First-principles data

| compound | symmetry | system | functional | remark | result | observed |
|---|---|---|---|---|---|---|
| Cs2TlVSe4 | I-42m, tetragonal | - | MACE-MPA-0 (machine-learned potential) | - | lowest optical phonon at the zone centre (negative if imaginary) 10.55 cm⁻¹ | - |
| anti-CdI2-type Ti2O | - | +1% uniaxial strain along [1-100] | HSE06 | - | calculated band gap 0.00 eV | - |
| Zr2GaC | R3m, rhombohedral | - | BLYP | - | volume 17.8 Å³/atom | - |
| BaAl2O4 | P6322 | - | B3LYP+SOC | - | calculated smallest direct gap 6.018 eV | BaAl2O4 (P63): optical gap 6.5 eV (roughly, at 10 K, by ultraviolet excitation spectroscopy, on a powder) |
| MgScZr2C | P4/mmm, tetragonal | - | MS-B86bl | - | density of states within about 0.2 eV of the Fermi level 0.549 states/eV per atom | - |
| Ca2Co4B4ON | Cmmm, orthorhombic | +2.4% uniaxial strain along [100], other dimensions held | r2SCAN | - | lowest optical phonon at the zone centre (negative if imaginary) 167.1 cm⁻¹ | - |
| HfZrTiO6 | P3m1, trigonal | - | PBEsol | - | calculated smallest direct gap 2.462 eV | - |
| SrPdZn4 | F-43m, cubic | - | SevenNet-0 (machine-learned potential) | - | volume 18.3 Å³/atom | - |
| TiMoRu | P4/nmm, tetragonal | - | SevenNet-l3i5 (machine-learned potential) | - | formation energy -0.28 eV/atom | - |
| InAsO4 | Cmcm, orthorhombic | - | MS-PBEl | - | hole mass (harmonic mean over directions) 1.770 m_e | - |
| 3R-NbS2 | - | - | HSE06+D3(BJ) | - | volume 18.0 Å³/atom | - |
| Ga2Al2TeS3Se2 | P1, triclinic | - | PBEsol | without LO-TO splitting | highest zone-center phonon 476 cm-1 | - |
| NbTi2Mo | Fm-3m | - | PBEsol | - | bulk modulus 164 GPa | - |
| MoCoRh5Al | Pmmm, orthorhombic | - | r2SCAN | - | volume 13.4 Å³/atom | - |
| SnPb3STeSe2 | Pmm2, orthorhombic | -1% uniaxial strain along [100] | PET-OMat-S (machine-learned potential) | - | volume 30.4 Å³/atom | - |
| B1 MgS | - | - | PBEsol | - | calculated band gap 2.73 eV | - |
| rhombohedral LaFeO3 | R-3c | -1% uniaxial strain along [0001] | PBEsol | - | density of states within about 0.2 eV of the Fermi level 0.539 states/eV per atom; spin polarisation near the Fermi level -62.12 %; largest spin moment on one atom 2.480 μB | unstrained LaFeO3 (orthorhombic perovskite, Pnma): ordered moment 4.6 μB (for Fe) |
| Ba3Ca2As4 | C2/m, monoclinic | - | PBEsol | - | shear modulus (Hill average) 19.21 GPa; Young's modulus (Hill average) 48.29 GPa; Poisson's ratio (Hill average) 0.257; longitudinal speed of sound in a polycrystal 3.551 km/s; transverse speed of sound in a polycrystal 2.030 km/s; elastic Debye temperature 213.0 K | - |
| CaAuAg | Imm2, orthorhombic | - | r2SCAN | - | formation energy -0.55 eV/atom | - |
| AgMnInTe3 | P1 | -1.5% biaxial strain in the (100) plane | PBEsol | - | highest zone-centre vibration of the computed cell 210.2 cm⁻¹; largest spin moment on one atom 4.110 μB; energy relative to the unstrained cell 2.148 meV/atom; mean in-plane stress, positive in tension -0.718 GPa | - |
| low cristobalite (SiO2) | - | - | r2SCAN | without LO-TO splitting | highest zone-center phonon 1203 cm-1 | highest zone-centre phonon 1196 cm⁻¹ (powder, infrared spectroscopy) |
| MnAl | Pm-3m, cubic | +2% biaxial strain in the (111) plane, other dimensions held | SCAN+rVV10 | - | density of states within about 0.2 eV of the Fermi level 0.512 states/eV per atom; mean Fermi velocity 5.195 10⁵ m/s; spin polarisation near the Fermi level -48.55 %; largest spin moment on one atom 3.405 μB; energy relative to the unstrained cell 13.31 meV/atom; mean in-plane stress, positive in tension 6.931 GPa | unstrained MnAl (τ, P4/mmm): ordered moment 1.94 μB (for Mn) |
| SrSbBiO6 | P312, trigonal | - | r2SCAN | - | lattice constant a 5.434 Å; lattice constant c 5.375 Å; density 6.213 g/cm³; mean distance to the nearest neighbour 2.074 Å; shortest distance from Bi to its first shell of neighbours 2.107 Å; longest distance from Bi to its first shell of neighbours 2.107 Å | - |
| ScPd2Ga | P4/mmm, tetragonal | - | HSE06 | without LO-TO splitting | highest zone-center phonon 266 cm-1 | - |
| ZnNb2B6 | P6/mmm, hexagonal | - | r2SCAN | - | volume 9.1 Å³/atom | - |
| GeSi3 | P2/m, monoclinic | -1.5% biaxial strain in the (010) plane | LDA | - | lowest optical phonon at the zone centre (negative if imaginary) 68.49 cm⁻¹ | - |
| SrAsH | R3m, rhombohedral | - | r2SCAN | - | volume 22.4 Å³/atom | - |
| Al4P2AsSb | P-4m2 | - | PBEsol | doubtful | mean electronic relative permittivity 9.631; mean lattice thermal conductivity at 300 K 28.88 W/(m K); lattice thermal conductivity across the c axis at 300 K 33.38 W/(m K); lattice thermal conductivity along the c axis at 300 K 19.88 W/(m K); mean lattice thermal conductivity at 300 K with a single isotope of each element 29.23 W/(m K); long-wavelength refractive index (mean over directions) 3.103 | - |
| MgCdZn4Se2Te4 | C222, orthorhombic | +1.2% shear strain between [100] and [010] | HSE06 | - | calculated band gap 2.06 eV | - |
| RuCu8 | I4/mmm, tetragonal | at 9 GPa | PET-MAD-S 1.6 (machine-learned potential) | - | volume 11.2 Å³/atom | - |
| AcZn2PAs4 | I-42m | - | r2SCAN | doubtful | formation energy -0.52 eV/atom | - |
| WC-type HfS | - | +2.4% biaxial strain in the (11-20) plane | r2SCAN | - | strain normal to the (11-20) plane -1.708 % | - |